DFT results

As2 Ga1 In2 Sb1 in P3m1, trigonal
functional: LDA
electronic density of states near the Fermi level (within about 0.2 eV): 0.077 states/eV per atom

S2 Se2 Sn1 Ti1 in Pm, monoclinic, 2D sheet, 2 layers
functional: PBE+D3(BJ)
electronic density of states near the Fermi level (within about 0.2 eV): 0.195 states/eV per atom

Au3 Cu1 Sn4 in C2/m, monoclinic
functional: PBEsol+D3(BJ)
electronic density of states near the Fermi level (within about 0.2 eV): 0.324 states/eV per atom

Fe1 Pt1, slab cut parallel to the (110) plane, about 8 Å thick, with Mn for the outermost Fe
functional: PBEsol
electronic density of states near the Fermi level (within about 0.2 eV): 0.864 states/eV per atom
DOS spin polarization near EF: -28.31 %
maximum spin magnetic moment on a single atom: 3.898 Bohr magnetons

Hf1 Si6 Ta2 in C222, orthorhombic, (001) slab, 6.6 Å film
functional: PBEsol
electronic density of states near the Fermi level (within about 0.2 eV): 0.938 states/eV per atom

Ag2 Pt3 in C2/m, monoclinic
functional: r2SCAN
electronic density of states near the Fermi level (within about 0.2 eV): 0.742 states/eV per atom

Ba1 Mn2 P2 in I4/mmm, tetragonal
functional: PBE
electronic density of states near the Fermi level (within about 0.2 eV): 0.576 states/eV per atom
DOS spin polarization near EF: -33.33 %
maximum spin magnetic moment on a single atom: 1.695 Bohr magnetons
expt.: Ba1 Mn2 P2 (ThCr2Si2-type tetragonal, I4/mmm): ordered moment = 4.2 μB (powder, for Mn, neutron diffraction)

O1 Ti1, slab cut parallel to the (101̄1) plane, about 7 Å thick
functional: r2SCAN
electronic density of states near the Fermi level (within about 0.2 eV): 0.434 states/eV per atom

P1 Pb1 S1 Y1 in P4/mmm, tetragonal
functional: PBE
electronic density of states near the Fermi level (within about 0.2 eV): 0.057 states/eV per atom

Ag1 Ni1 Sn2 in P3̄m1, trigonal, (101̄0) slab, 7.2 Å film
functional: LDA
remark: doubtful: the k-mesh, or the interpolation on it, may be too coarse
electronic density of states near the Fermi level (within about 0.2 eV): 0.615 states/eV per atom

Co1 P1 Re1 in Pnma, orthorhombic, (010) slab, 7.6 Å film
functional: PBE
electronic density of states near the Fermi level (within about 0.2 eV): 0.937 states/eV per atom

In3 N1 P1 Sb1 in P3m1, trigonal
functional: r2SCAN
electronic density of states near the Fermi level (within about 0.2 eV): 0.175 states/eV per atom

Bh CoPt in P6̄m2, hexagonal, (112̄0) slab, 9.4 Å film
functional: PBEsol
electronic density of states near the Fermi level (within about 0.2 eV): 1.294 states/eV per atom
DOS spin polarization near EF: -71.03 %
maximum spin magnetic moment on a single atom: 1.989 Bohr magnetons

C1 Ta1 W1 in P3m1, trigonal, (112̄0) slab, 7.7 Å film
functional: PBEsol
electronic density of states near the Fermi level (within about 0.2 eV): 0.718 states/eV per atom

ordered Hf₀.₅Ti₀.₅N in P4/mmm, tetragonal, (110) slab, 8.7 Å film
functional: r2SCAN+rVV10
electronic density of states near the Fermi level (within about 0.2 eV): 0.436 states/eV per atom

Ge1 Si1 W1 in Cmcm, orthorhombic
functional: PW91
electronic density of states near the Fermi level (within about 0.2 eV): 0.178 states/eV per atom

C2 Ta1 V1 in R3̄m, rhombohedral
functional: PBEsol
electronic density of states near the Fermi level (within about 0.2 eV): 0.420 states/eV per atom
average vF: 4.790 10⁵ m/s

γ-TiCu in P4/nmm
functional: PBE
electronic density of states near the Fermi level (within about 0.2 eV): 0.624 states/eV per atom
average vF: 3.793 10⁵ m/s

L12 NbZn₃, (111) slab, 9.1 Å film
functional: PBE
electronic density of states near the Fermi level (within about 0.2 eV): 0.697 states/eV per atom

rock-salt InN in Fm-3m, (001) surface, 9.3 Å film
functional: LDA
remark: doubtful
electronic density of states near the Fermi level (within about 0.2 eV): 0.088 states/eV per atom

Fe2 Ni3 in C2/m, monoclinic, (100) slab, 7.1 Å film
functional: r2SCAN
electronic density of states near the Fermi level (within about 0.2 eV): 0.896 states/eV per atom
DOS spin polarization near EF: -67.72 %
maximum spin magnetic moment on a single atom: 3.044 Bohr magnetons

Pt in Fm-3m, (001) surface, 9.9 Å film
functional: r2SCAN
electronic density of states near the Fermi level (within about 0.2 eV): 1.713 states/eV per atom

Pt1 Te1 in R3̄m, rhombohedral, 2D sheet, 2 layers
functional: r2SCAN+rVV10
electronic density of states near the Fermi level (within about 0.2 eV): 0.444 states/eV per atom

ε-Cu3Sb in Pmmn, (100) surface, 4.3 Å film
functional: PBE
electronic density of states near the Fermi level (within about 0.2 eV): 0.272 states/eV per atom